First-principles data

* KSr$_{4}$Co$_{10}$As$_{10}$ in No. 87: PBE formation energy per atom -0.56 eV/atom
* VPb3 in Pm-3n: r²SCAN (remark: doubtful: it includes the strain energy of another functional's geometry) formation energy per atom 0.36 eV/atom
* PtPdNi$_{2}$Ge$_{4}$ in No. 6: vdW-DF-cx (remark: doubtful: it includes the strain energy of another functional's geometry) formation energy per atom -0.33 eV/atom
* L21 Cu$_{2}$NiSn: PBE formation energy per atom 0.04 eV/atom; vs measured: Cu2NiSn (alloy, Fm-3m): formation enthalpy = -56.39 kJ/mol, or -0.1461 eV/atom (298 K, tin solution drop calorimetry)
* barium ferroniobate in No. 225: r²SCAN formation energy per atom -2.85 eV/atom
* Zr4Co13C4 in Cmmm: PBE formation energy per atom -0.20 eV/atom
* KMgBO$_{3}$ in No. 194: MACE-MPA-0 (machine-learned potential) formation energy per atom -2.50 eV/atom
* InTe in C2/m: PET-MAD-S 1.6 (machine-learned potential) (remark: doubtful: it includes the strain energy of another functional's geometry) formation energy per atom -0.42 eV/atom; vs measured: InTe (I4/mcm): formation enthalpy = -17.2 kcal/mol (298 K)
* Co$_{7}$Ru in No. 229: SevenNet-l3i5 (machine-learned potential) formation energy per atom 0.15 eV/atom
* NiV$_{2}$ in No. 225: PBE formation energy per atom 0.46 eV/atom
* AgAs2CuS2 in Pmc21: PET-OMAD-S (machine-learned potential) formation energy per atom -0.11 eV/atom
* SnSi$_{6}$C in No. 8: PBEsol formation energy per atom 0.20 eV/atom
* La$_{3}$Si$_{2}$N$_{3}$O$_{4}$ in No. 119: PBE formation energy per atom -2.20 eV/atom
* litharge (plumbous oxide): SevenNet-l3i5 (machine-learned potential) (remark: doubtful: it includes the strain energy of another functional's geometry) formation energy per atom -1.12 eV/atom; vs measured: formation enthalpy = -219 kJ/mol, or -1.13 eV/atom (α, tetragonal)
* W4N3 in I4/mmm: LDA formation energy per atom -0.29 eV/atom
* Zr$_{3}$Si$_{3}$N$_{8}$ in No. 6: PET-MAD-S 1.6 (machine-learned potential) formation energy per atom -1.31 eV/atom